Calculated properties

CrMoN2 (space group P3m1, No. 156); PBEsol; mean density of states in a window of roughly ±0.2 eV centred on E_F 0.597 states/eV per atom; spin polarisation near the Fermi level 40.14 %
cristobalite-type BPO4, (001) biaxial strain, ε = +0.75%; HSE06@PBE; calculated VBM–CBM gap 9.54 eV
Bi2Rh2O7 (space group Fd-3m); r²SCAN; mean density of states in a window of roughly ±0.4 eV centred on E_F 0.383 states/eV per atom
ordered Ga0.5Al1.5O3 (space group R3, No. 146); WC; calculated VBM–CBM gap 4.42 eV [measured: Ga0.5Al1.5O3 (alloy, R-3c): band gap = 7.88 eV (film, XPS energy-loss onset)]